Relaxed structures from a DFT study of Fe on Zn's site in ZnO (P63mc)

They can include metastable forms and reference structures, such as a clean host or a free molecule. Learned potentials proposed many of the starting structures, and made any amorphous part.

A periodic cell (FeO36Zn35, charge +2, net moment 2 μB), relaxed in DD-RSH-CAM with forces of up to 0.18 eV/Å left:
72
Lattice="9.7064 0 0 4.8532 8.406 0 0 0 10.4233" pbc="T T T"
Zn 3.285 1.883 0.018
Zn 6.404 1.942 0.04
Zn 8.028 4.715 0.02
Zn 11.364 4.704 0.009
Zn 6.477 7.398 0.028
Zn 12.975 7.386 0.038
Zn 9.713 7.469 0.016
O 9.726 1.867 1.771
O 3.238 1.863 1.968
O 6.489 1.871 1.976
O 4.847 4.665 1.967
O 8.082 4.665 1.976
O 11.323 4.669 1.962
O 6.471 7.456 1.983
O 9.71 7.473 1.982
O 12.953 7.481 1.976
Zn 1.681 0.887 2.614
Zn 4.861 0.928 2.622
Zn 8.058 0.912 2.626
Zn 3.238 3.736 2.617
Zn 6.457 3.746 2.627
Zn 9.704 3.797 2.607
Zn 4.856 6.52 2.627
Zn 8.099 6.536 2.624
Zn 11.324 6.542 2.618
O 1.618 0.94 4.563
O 4.859 0.941 4.59
O 8.11 0.946 4.58
O 3.234 3.735 4.585
O 6.476 3.738 4.592
O 9.711 3.731 4.56
O 4.859 6.538 4.593
O 8.095 6.543 4.589
O 11.332 6.541 4.586
Zn 3.244 1.874 5.21
Zn 6.472 1.877 5.203
Zn 9.726 1.879 5.202
Zn 4.853 4.668 5.208
Zn 8.088 4.679 5.2
Zn 11.333 4.676 5.204
Zn 6.476 7.468 5.207
Zn 9.713 7.476 5.208
Zn 12.951 7.465 5.202
O 3.232 1.853 7.209
O 6.486 1.862 7.206
O 9.726 1.879 7.21
O 4.849 4.662 7.192
O 8.089 4.668 7.193
O 11.318 4.668 7.203
O 6.471 7.468 7.199
O 9.713 7.47 7.192
O 12.951 7.481 7.206
Zn 8.104 0.937 7.678
Zn 9.701 3.758 7.75
Zn 1.631 0.913 7.759
Zn 4.859 0.923 7.793
Zn 3.237 3.731 7.796
Zn 6.466 3.742 7.795
Zn 4.86 6.52 7.801
Zn 8.097 6.54 7.797
Zn 11.325 6.542 7.792
O 4.88 0.936 9.798
O 8.242 1.023 9.837
O 3.208 3.716 9.79
O 6.468 3.745 9.789
O 4.861 6.53 9.793
O 8.102 6.548 9.792
O 11.345 6.559 9.794
O 1.516 0.931 9.861
O 9.655 3.653 9.854
Fe 9.79 1.915 10.391
Zn 4.835 4.66 10.42

A periodic cell (FeO36Zn35, charge +1, net moment 5 μB), relaxed in DD-RSH-CAM with forces of up to 0.24 eV/Å left:
72
Lattice="9.7064 0 0 4.8532 8.406 0 0 0 10.4233" pbc="T T T"
Zn 3.27 1.882 0.001
Zn 6.45 1.883 0
Zn 8.072 4.69 0.001
Zn 11.356 4.69 0.002
Zn 6.482 7.444 0.001
Zn 12.945 7.443 0.001
Zn 9.713 7.474 0.005
O 9.71 1.867 1.876
O 3.234 1.867 1.968
O 6.483 1.868 1.968
O 4.858 4.67 1.969
O 8.097 4.665 1.968
O 11.326 4.665 1.969
O 6.473 7.478 1.969
O 9.711 7.472 1.978
O 12.95 7.478 1.968
Zn 1.645 0.92 2.622
Zn 4.858 0.933 2.608
Zn 8.068 0.919 2.624
Zn 3.244 3.737 2.61
Zn 6.47 3.738 2.609
Zn 9.711 3.762 2.622
Zn 4.857 6.532 2.61
Zn 8.094 6.538 2.609
Zn 11.328 6.538 2.608
O 1.616 0.939 4.583
O 4.86 0.938 4.583
O 8.103 0.94 4.585
O 3.241 3.736 4.584
O 6.479 3.737 4.584
O 9.712 3.728 4.582
O 4.86 6.541 4.585
O 8.093 6.538 4.584
O 11.333 6.537 4.583
Zn 3.245 1.872 5.207
Zn 6.475 1.873 5.207
Zn 9.714 1.87 5.225
Zn 4.861 4.672 5.204
Zn 8.093 4.673 5.208
Zn 11.334 4.672 5.208
Zn 6.478 7.471 5.208
Zn 9.714 7.474 5.2
Zn 12.95 7.47 5.208
O 3.236 1.866 7.195
O 6.478 1.866 7.195
O 9.71 1.867 7.218
O 4.858 4.67 7.187
O 8.096 4.668 7.196
O 11.325 4.667 7.196
O 6.476 7.475 7.197
O 9.711 7.472 7.183
O 12.945 7.475 7.196
Zn 1.632 0.928 7.782
Zn 4.856 0.928 7.802
Zn 8.082 0.928 7.783
Zn 3.244 3.737 7.805
Zn 6.47 3.737 7.805
Zn 9.71 3.747 7.783
Zn 4.857 6.532 7.806
Zn 8.098 6.54 7.802
Zn 11.323 6.539 7.802
O 4.859 0.931 9.79
O 1.552 0.977 9.825
O 8.166 0.976 9.827
O 3.236 3.734 9.791
O 6.483 3.735 9.792
O 9.714 3.655 9.825
O 4.86 6.546 9.792
O 8.098 6.541 9.791
O 11.326 6.541 9.79
Fe 9.712 1.87 10.413
Zn 4.859 4.672 10.416

A periodic cell (FeO36Zn35, charge -2), relaxed in DD-RSH-CAM:
72
Lattice="9.7064 0 0 4.8532 8.406 0 0 0 10.4233" pbc="T T T"
Zn 3.257 1.868 0.006
Zn 6.49 1.872 0.018
Zn 4.857 4.674 0.005
Zn 8.084 4.683 0.018
Zn 11.344 4.694 0.018
Zn 6.482 7.46 0.008
Zn 9.715 7.482 0.003
Zn 12.951 7.472 0.023
O 9.679 1.87 1.942
O 3.229 1.858 1.985
O 6.463 1.862 1.996
O 4.853 4.659 1.985
O 8.086 4.671 1.997
O 11.323 4.665 1.996
O 6.465 7.475 1.986
O 9.71 7.468 1.984
O 12.948 7.465 2
Zn 1.589 0.944 2.595
Zn 4.848 0.926 2.618
Zn 8.089 0.934 2.606
Zn 3.234 3.725 2.612
Zn 6.47 3.728 2.616
Zn 9.701 3.724 2.61
Zn 4.856 6.524 2.617
Zn 8.088 6.543 2.61
Zn 11.326 6.536 2.618
O 1.61 0.934 4.584
O 4.86 0.925 4.596
O 8.097 0.932 4.593
O 3.236 3.73 4.59
O 6.474 3.729 4.595
O 9.708 3.732 4.594
O 4.855 6.524 4.595
O 8.094 6.536 4.588
O 11.331 6.537 4.596
Zn 3.237 1.859 5.205
Zn 6.48 1.86 5.221
Zn 9.708 1.867 5.236
Zn 4.855 4.658 5.223
Zn 8.089 4.669 5.213
Zn 11.329 4.669 5.214
Zn 6.472 7.469 5.205
Zn 9.711 7.465 5.223
Zn 12.951 7.473 5.221
O 3.249 1.87 7.184
O 6.486 1.868 7.203
O 9.717 1.875 7.228
O 4.855 4.666 7.203
O 8.088 4.676 7.195
O 11.333 4.682 7.195
O 6.473 7.47 7.185
O 9.713 7.475 7.202
O 12.953 7.485 7.204
Zn 1.643 0.924 7.803
Zn 4.864 0.939 7.821
Zn 3.234 3.732 7.821
Zn 6.476 3.736 7.825
Zn 9.71 3.762 7.815
Zn 4.858 6.535 7.819
Zn 8.091 6.543 7.82
Zn 11.335 6.548 7.824
Zn 8.094 0.937 7.855
O 1.666 0.902 9.777
O 4.873 0.947 9.803
O 8.105 0.924 9.843
O 3.239 3.736 9.804
O 6.475 3.738 9.806
O 9.716 3.799 9.801
O 4.858 6.543 9.801
O 8.102 6.54 9.798
O 11.333 6.549 9.804
Fe 9.762 1.906 10.359

A periodic cell (FeO36Zn35, charge -2, net moment 4 μB), relaxed in DD-RSH-CAM with forces of up to 0.18 eV/Å left:
72
Lattice="9.7064 0 0 4.8532 8.406 0 0 0 10.4233" pbc="T T T"
Zn 3.249 1.859 0.004
Zn 6.482 1.861 0.007
Zn 4.861 4.658 0.002
Zn 8.085 4.689 0.014
Zn 11.347 4.696 0.015
Zn 6.477 7.46 0.011
Zn 9.714 7.474 0.003
Zn 12.954 7.46 0.015
O 3.234 1.866 1.985
O 6.471 1.867 1.986
O 9.71 1.895 2.017
O 4.856 4.668 1.982
O 8.084 4.676 1.992
O 11.33 4.674 1.993
O 6.471 7.472 1.99
O 9.709 7.472 1.983
O 12.944 7.469 1.994
Zn 1.612 0.936 2.613
Zn 4.854 0.932 2.611
Zn 8.096 0.938 2.605
Zn 3.239 3.733 2.611
Zn 6.469 3.732 2.615
Zn 9.706 3.756 2.632
Zn 4.854 6.532 2.615
Zn 8.091 6.543 2.615
Zn 11.324 6.542 2.62
O 1.613 0.934 4.596
O 4.856 0.931 4.59
O 8.097 0.935 4.589
O 3.239 3.733 4.59
O 6.47 3.732 4.594
O 9.708 3.732 4.609
O 4.854 6.532 4.593
O 8.092 6.537 4.593
O 11.325 6.537 4.597
Zn 3.239 1.865 5.209
Zn 6.477 1.863 5.213
Zn 9.707 1.866 5.24
Zn 4.855 4.666 5.22
Zn 8.086 4.67 5.215
Zn 11.331 4.669 5.216
Zn 6.472 7.468 5.209
Zn 9.709 7.471 5.22
Zn 12.946 7.473 5.212
O 3.249 1.873 7.189
O 6.479 1.872 7.193
O 9.717 1.877 7.227
O 4.861 4.67 7.2
O 8.094 4.674 7.195
O 11.335 4.674 7.196
O 6.48 7.464 7.187
O 9.714 7.475 7.2
O 12.95 7.468 7.191
Zn 1.64 0.923 7.801
Zn 4.862 0.938 7.818
Zn 8.088 0.926 7.811
Zn 3.242 3.736 7.823
Zn 6.479 3.737 7.824
Zn 9.713 3.758 7.825
Zn 4.861 6.537 7.822
Zn 8.096 6.539 7.823
Zn 11.333 6.541 7.822
O 1.653 0.902 9.774
O 4.864 0.932 9.798
O 8.073 0.898 9.784
O 3.235 3.729 9.805
O 6.485 3.731 9.805
O 9.718 3.795 9.811
O 4.862 6.525 9.804
O 8.095 6.545 9.802
O 11.334 6.549 9.801
Fe 9.728 1.893 10.39

A periodic cell (FeO36Zn35, charge -2, net moment 2 μB), relaxed in DD-RSH-CAM:
72
Lattice="9.7064 0 0 4.8532 8.406 0 0 0 10.4233" pbc="T T T"
Zn 3.253 1.862 0
Zn 8.078 4.681 0.002
Zn 11.331 4.686 0
Zn 6.476 7.455 0.002
Zn 12.947 7.477 -0.001
O 3.242 1.865 1.978
O 6.479 1.869 1.979
O 9.713 1.869 1.981
O 4.855 4.668 1.975
O 8.093 4.671 1.98
O 11.327 4.673 1.979
O 6.476 7.471 1.98
O 9.714 7.474 1.974
O 12.949 7.475 1.98
Zn 1.62 0.934 2.606
Zn 4.862 0.934 2.604
Zn 8.099 0.937 2.606
Zn 3.237 3.733 2.602
Zn 6.473 3.736 2.603
Zn 9.71 3.733 2.607
Zn 4.857 6.534 2.603
Zn 8.097 6.54 2.603
Zn 11.331 6.541 2.604
O 1.622 0.932 4.588
O 4.861 0.933 4.583
O 8.097 0.935 4.588
O 3.237 3.734 4.581
O 6.471 3.736 4.582
O 9.71 3.737 4.588
O 4.856 6.533 4.581
O 8.095 6.539 4.581
O 11.33 6.541 4.583
Zn 3.243 1.867 5.205
Zn 6.479 1.869 5.208
Zn 9.714 1.87 5.218
Zn 4.854 4.668 5.21
Zn 8.089 4.671 5.203
Zn 11.33 4.673 5.205
Zn 6.474 7.468 5.203
Zn 9.713 7.473 5.209
Zn 12.949 7.474 5.208
O 3.245 1.865 7.185
O 6.478 1.869 7.188
O 9.717 1.872 7.206
O 4.851 4.666 7.191
O 8.085 4.672 7.182
O 11.329 4.676 7.185
O 6.473 7.465 7.182
O 9.711 7.472 7.189
O 12.949 7.475 7.188
Zn 1.633 0.922 7.803
Zn 4.862 0.934 7.813
Zn 8.091 0.933 7.82
Zn 3.232 3.731 7.813
Zn 6.471 3.735 7.814
Zn 9.705 3.752 7.802
Zn 4.855 6.534 7.813
Zn 8.091 6.538 7.811
Zn 11.33 6.542 7.813
O 1.653 0.904 9.784
O 4.863 0.935 9.793
O 8.087 0.93 9.797
O 3.231 3.731 9.795
O 6.47 3.734 9.794
O 9.701 3.781 9.783
O 4.853 6.534 9.794
O 8.095 6.54 9.79
O 11.332 6.543 9.793
Zn 6.481 1.866 10.422
Fe 9.757 1.896 10.381
Zn 4.85 4.666 10.419
Zn 9.712 7.473 10.417

A periodic cell (FeO36Zn35, charge +2), relaxed in DD-RSH-CAM with forces of up to 0.21 eV/Å left:
72
Lattice="9.7064 0 0 4.8532 8.406 0 0 0 10.4233" pbc="T T T"
Zn 3.271 1.916 0.023
Zn 6.419 1.919 0.024
Fe 9.69 1.874 0.008
Zn 4.844 4.677 0.001
Zn 8.02 4.696 0.025
Zn 11.375 4.695 0.024
Zn 6.45 7.42 0.023
Zn 12.949 7.418 0.024
Zn 9.699 7.479 0.026
O 9.699 1.871 1.741
O 3.222 1.875 1.972
O 6.462 1.876 1.973
O 4.843 4.674 1.975
O 8.077 4.672 1.972
O 11.316 4.67 1.973
O 6.457 7.477 1.971
O 9.696 7.476 1.992
O 12.936 7.475 1.973
Zn 1.666 0.903 2.615
Zn 4.841 0.934 2.626
Zn 8.015 0.902 2.614
Zn 3.235 3.744 2.63
Zn 6.451 3.746 2.63
Zn 9.695 3.809 2.613
Zn 4.844 6.531 2.629
Zn 8.081 6.545 2.627
Zn 11.31 6.543 2.626
O 1.601 0.945 4.562
O 4.846 0.944 4.597
O 8.09 0.944 4.561
O 3.224 3.739 4.598
O 6.468 3.74 4.598
O 9.699 3.731 4.56
O 4.846 6.549 4.598
O 8.078 6.542 4.597
O 11.321 6.541 4.596
Zn 3.231 1.875 5.216
Zn 6.462 1.876 5.216
Zn 9.699 1.874 5.196
Zn 4.847 4.676 5.21
Zn 8.079 4.677 5.216
Zn 11.32 4.676 5.216
Zn 6.464 7.475 5.216
Zn 9.7 7.478 5.212
Zn 12.936 7.474 5.216
O 3.212 1.863 7.215
O 6.471 1.863 7.216
O 9.697 1.871 7.184
O 4.843 4.673 7.192
O 8.091 4.668 7.216
O 11.3 4.666 7.215
O 6.462 7.49 7.216
O 9.697 7.476 7.197
O 12.93 7.488 7.216
Zn 8.087 0.942 7.746
Zn 1.598 0.942 7.754
Zn 4.841 0.929 7.803
Zn 3.232 3.743 7.8
Zn 6.453 3.743 7.8
Zn 9.695 3.728 7.75
Zn 4.843 6.533 7.8
Zn 8.085 6.546 7.803
Zn 11.306 6.544 7.803
O 4.847 0.942 9.804
O 3.224 3.74 9.788
O 6.466 3.743 9.788
O 4.847 6.549 9.789
O 8.081 6.544 9.803
O 11.318 6.544 9.803
O 8.269 1.048 9.875
O 1.418 1.055 9.878
O 9.703 3.519 9.875

A periodic cell (FeO36Zn35, charge +2, net moment 4 μB), relaxed in DD-RSH-CAM:
72
Lattice="9.7064 0 0 4.8532 8.406 0 0 0 10.4233" pbc="T T T"
Zn 3.248 1.892 0.013
Zn 6.445 1.886 0.011
Fe 9.691 1.87 0
Zn 11.342 4.682 0.013
Zn 9.708 7.485 -0.001
Zn 12.932 7.456 0.014
O 9.692 1.87 1.893
O 3.221 1.872 1.98
O 6.469 1.873 1.981
O 4.845 4.674 1.973
O 8.085 4.665 1.965
O 11.314 4.668 1.98
O 6.455 7.487 1.968
O 9.704 7.482 1.987
O 12.935 7.479 1.983
Zn 8.083 6.545 2.448
Zn 1.626 0.934 2.612
Zn 4.844 0.949 2.591
Zn 8.056 0.924 2.622
Zn 3.233 3.742 2.61
Zn 6.455 3.743 2.594
Zn 9.701 3.759 2.611
Zn 4.843 6.532 2.592
Zn 11.32 6.534 2.59
O 7.941 6.464 4.53
O 4.838 0.948 4.584
O 8.082 0.935 4.592
O 1.604 0.953 4.583
O 3.233 3.746 4.588
O 9.706 3.729 4.581
O 6.473 3.756 4.581
O 4.868 6.541 4.58
O 11.315 6.532 4.583
Zn 3.221 1.895 5.222
Zn 6.472 1.899 5.209
Zn 9.693 1.873 5.229
Zn 4.845 4.67 5.219
Zn 11.328 4.657 5.222
Zn 12.956 7.468 5.207
Zn 8.096 4.554 5.272
Zn 6.357 7.558 5.276
Zn 9.938 7.62 5.312
O 3.22 1.867 7.199
O 6.456 1.865 7.189
O 9.689 1.868 7.213
O 4.843 4.674 7.19
O 8.085 4.671 7.218
O 11.307 4.671 7.199
O 6.458 7.485 7.217
O 9.687 7.472 7.198
O 12.921 7.473 7.186
Zn 8.064 0.929 7.788
Zn 1.611 0.95 7.807
Zn 4.834 0.955 7.835
Zn 3.228 3.74 7.815
Zn 6.444 3.733 7.823
Zn 9.707 3.737 7.807
Zn 4.827 6.53 7.825
Zn 8.068 6.538 7.831
Zn 11.322 6.525 7.836
O 4.845 0.941 9.805
O 1.541 0.983 9.831
O 8.144 0.975 9.824
O 3.223 3.739 9.793
O 6.465 3.736 9.796
O 9.701 3.662 9.83
O 4.839 6.549 9.799
O 8.083 6.547 9.812
O 11.315 6.541 9.806
Zn 4.843 4.673 10.42
Zn 8.06 4.678 10.409
Zn 6.452 7.46 10.413

A periodic cell (FeO36Zn35, charge +2, net moment 4 μB), relaxed in HSE06 with forces of up to 0.27 eV/Å left:
72
Lattice="9.7064 0 0 4.8532 8.406 0 0 0 10.4233" pbc="T T T"
Zn 3.267 1.883 0.003
Zn 6.452 1.883 0.003
Zn 8.074 4.687 0.004
Zn 11.355 4.686 0.003
Zn 6.48 7.447 0.005
Zn 12.947 7.446 0.002
Zn 9.714 7.475 0.008
O 9.709 1.867 1.891
O 3.235 1.867 1.974
O 6.48 1.867 1.973
O 4.858 4.67 1.973
O 8.095 4.664 1.975
O 11.325 4.666 1.974
O 6.472 7.476 1.976
O 9.708 7.47 1.985
O 12.948 7.476 1.973
Zn 1.643 0.923 2.612
Zn 4.858 0.934 2.602
Zn 8.072 0.922 2.614
Zn 3.244 3.738 2.602
Zn 6.471 3.736 2.603
Zn 9.712 3.759 2.613
Zn 4.856 6.533 2.603
Zn 8.092 6.537 2.606
Zn 11.329 6.538 2.602
O 1.618 0.938 4.58
O 4.857 0.934 4.584
O 8.1 0.938 4.582
O 3.24 3.736 4.583
O 6.478 3.738 4.585
O 9.712 3.73 4.581
O 4.861 6.541 4.584
O 8.103 6.547 4.593
O 11.329 6.537 4.584
Zn 3.244 1.871 5.209
Zn 6.473 1.869 5.209
Zn 9.712 1.868 5.22
Zn 4.859 4.671 5.205
Zn 8.093 4.673 5.209
Zn 11.333 4.672 5.209
Zn 6.478 7.471 5.209
Zn 9.706 7.469 5.201
Zn 12.947 7.47 5.209
O 3.237 1.866 7.192
O 6.479 1.866 7.192
O 9.711 1.868 7.205
O 4.86 4.672 7.181
O 8.098 4.67 7.191
O 11.326 4.669 7.192
O 6.479 7.476 7.191
O 9.71 7.471 7.179
O 12.947 7.476 7.192
Zn 1.628 0.93 7.789
Zn 4.857 0.928 7.807
Zn 8.086 0.929 7.789
Zn 3.243 3.737 7.81
Zn 6.471 3.736 7.81
Zn 9.711 3.742 7.79
Zn 4.857 6.533 7.811
Zn 8.097 6.539 7.811
Zn 11.324 6.54 7.807
O 4.859 0.933 9.789
O 1.562 0.973 9.821
O 8.156 0.972 9.821
O 3.239 3.737 9.788
O 6.484 3.736 9.788
O 9.715 3.665 9.82
O 4.861 6.546 9.789
O 8.098 6.541 9.791
O 11.327 6.541 9.789
Fe 9.711 1.868 10.417
Zn 4.861 4.673 10.416
